Computed values

r2SCAN+rVV10 predicts that hexagonal CsTi₃Bi₅ (P6/mmm) has an energy of formation of -0.39 eV/atom.
PBEsol gives rock-salt ZrC (Fm-3m) a volume of 12.7 Å³/atom. In the lab, it shows a volume of 12.98 Å³/atom (298 K, diffraction).
r²SCAN predicts that tetragonal Fe₈Co₇Ni (P4/mmm) has a bulk modulus of 198 GPa.
r²SCAN gives tetragonal TiNbMo₂N₂ (P4mm) (spin-orbit: if heavy) a phonon-limited resistivity at 300 K along the best direction of 15.44 μΩ cm, a ratio of the highest to the lowest resistivity by direction of 2.38, a phonon-limited resistivity at 77 K by Ziman's formula in r2SCAN, with any correction for spin-orbit coupling of 1.96 μΩ cm, a rise of the phonon-limited resistivity with temperature at 300 K in r2SCAN, with any correction for spin-orbit coupling of 0.403 % per K, a Drude lifetime of the electrons at 300 K in r2SCAN, with any correction for spin-orbit coupling of 10.3 fs and a plasma energy in r2SCAN, with any correction for spin-orbit coupling of 4.98 eV.